PbW₂O₇ (Fmm2, No. 42)
functional: HSE06
bandgap calculated with the HSE06 hybrid functional: 1.31 eV

Co₃O(HPO₄)(PO₄)(OH) (P1, No. 1)
functional: r2SCAN+U
volume: 10 Å3/atom

PmAgSb₂ (P4/nmm, No. 129)
functional: r2SCAN+rVV10
remark: 4f levels left out
computed bandgap energy: 0.0 eV

ZnBe₄O₅ (I-4, No. 82)
functional: r2SCANh
computed smallest valence-to-conduction band separation at the same k-point: 6.71 eV
crystallographic density D_x: 3.96 g/cm^3
decomposition energy (negative if stable): 60 meV/atom

Hf₉TiOs₃Si (P6₃/mmc, No. 194)
functional: r²SCAN
crystallographic density D_x: 13.83 g/cm^3
decomposition energy (negative if stable): 48 meV/atom
atomisation energy per atom: 6.96 eV atom⁻¹
DOS at the Fermi level: 1.13 per eV per atom

BaNi₂(AsO₄)₂ (R-3, No. 148)
functional: a test of r2SCAN+U's magnetic order (no splitting calculated)
HSE06 mean altermagnetic band splitting: 0.000 eV

MnPt3O6 (Cmmm)
functional: PBEsol
heat of formation: -0.8 eV atom⁻¹

La₃AgCd₃Sn₂ (P-62m, No. 189)
functional: r²SCAN
heat of formation: -0.6 eV atom⁻¹

NaGaTe2 (I4/mcm)
functional: HSE06
computed bandgap energy: 0.9 eV

ZrPb3 (Pm-3m), no spin
functional: r²SCAN
heat of formation: 0.1 eV atom⁻¹

NaPt₃B₂ (P6/mmm, No. 191)
functional: r²SCAN
heat of formation: -0.3 eV atom⁻¹

Cs₂HfTe₃ (C2/m, No. 12)
functional: PBE
volume: 51 Å3/atom

CuScSe₂ (P3m1, No. 156)
functional: PBE
heat of formation: -1.1 eV atom⁻¹

TiWB₄ (P6/mmm, No. 191)
functional: PBE
volume: 9 Å3/atom

BaGaSnH (P3m1, No. 156)
functional: HSE06
computed bandgap energy: 0.8 eV

B2 TiCo (Pm-3m, No. 221), double counting: fixed, kelvin: 600
functional: PBEsol+DMFT at 600 K with a fixed double counting, paramagnetic
E_g (DMFT, paramagnetic): 0.0 eV
DMFT quasiparticle mass enhancement m*/m_b: 1.7
γ per formula unit (DMFT): 10.7 mJ/(mol K²)
largest screened local moment along one axis from paramagnetic DMFT: 0.5 μ_B
maximum DMFT instantaneous local moment √⟨m_z²⟩: 1.63 μ_B
measured: TiCo (Pm-3m): band gap = 0 eV (a metal, no gap)

LaAgZnAs₂ (P3m1, No. 156)
functional: HSE06
computed bandgap energy: 0.8 eV

MnCoP (P4/nmm, No. 129)
functional: r²SCAN
heat of formation: -0.6 eV atom⁻¹

CsCl-type HfPt
functional: PBE
volume: 19 Å3/atom
measured: volume = 16.85 Å³/atom (diffraction)

CsTaS₃ (P6₃mc, No. 186)
functional: HSE06
computed bandgap energy: 1.1 eV

Li₂SrTe₂ (P-3m1, No. 164)
functional: r2SCAN+rVV10
volume: 29 Å3/atom

orthorhombic copper germanate
functional: r2SCAN+rVV10
shear elastic modulus: 33.6 GPa
Young's modulus E: 85.8 GPa

epsilon-dititanium nitride (P4₂/mnm, No. 136)
functional: PBE
magnetization M: 0.0 μB per atom

tungsten(VI) oxide (WO₃) (R3, No. 146)
functional: r2SCAN+rVV10
crystallographic density D_x: 7.40 g/cm^3
decomposition energy (negative if stable): 12 meV/atom
atomisation energy per atom: 6.56 eV atom⁻¹
measured: WO3 (P21/c): density = 7.16 g/cm³ (crystalline, approximate), cohesive energy = 2439.8 kJ/mol, or 6.3217 eV per atom (enthalpy of atomisation at 298.15 K)

zinc nitride (Zn₃N₂) (P6/mmm, No. 191)
functional: r²SCAN
volume: 27 Å3/atom

lead hexaselenohypodiphosphate (Pb₂P₂Se₆) (P-31c, No. 163)
functional: r2SCAN+rVV10
magnetization M: 0.0 μB per atom

sodium metaborate (NaBO₂) (R-3c, No. 167)
functional: r2SCAN+rVV10
crystallographic density D_x: 2.60 g/cm^3
decomposition energy (negative if stable): -26 meV/atom
atomisation energy per atom: 5.75 eV atom⁻¹
measured: density = 2.464 g/cm³ (hexagonal)

Ba₂BN₂H (Cmcm, No. 63)
functional: r2SCANh
heat of formation: -1.0 eV atom⁻¹

Ba2SnBr3Cl3 (P212121)
functional: HSEsol
volume: 30 Å3/atom

USi (Pnma), no spin
functional: r²SCAN
crystallographic density D_x: 11.90 g/cm^3
atomisation energy per atom: 5.42 eV atom⁻¹
DOS at the Fermi level: 1.368 per eV per atom
measured: USi (ζ, orthorhombic, Pnma): density = 10.4 g/cm³

Ba₂SrPb₂O₇ (Cmc2₁, No. 36), start: r²SCAN
functional: G₀W₀@r2SCAN
minimum direct G0W0 band gap (r2SCAN starting point): 2.09 eV
r2SCAN-based G0W0 direct–fundamental gap difference: 0.02 eV

lithium tetrabromopalladate(II) (Li₂PdBr₄) (I4/m, No. 87)
functional: r²SCAN
crystallographic density D_x: 4.01 g/cm^3
decomposition energy (negative if stable): 44 meV/atom
atomisation energy per atom: 2.93 eV atom⁻¹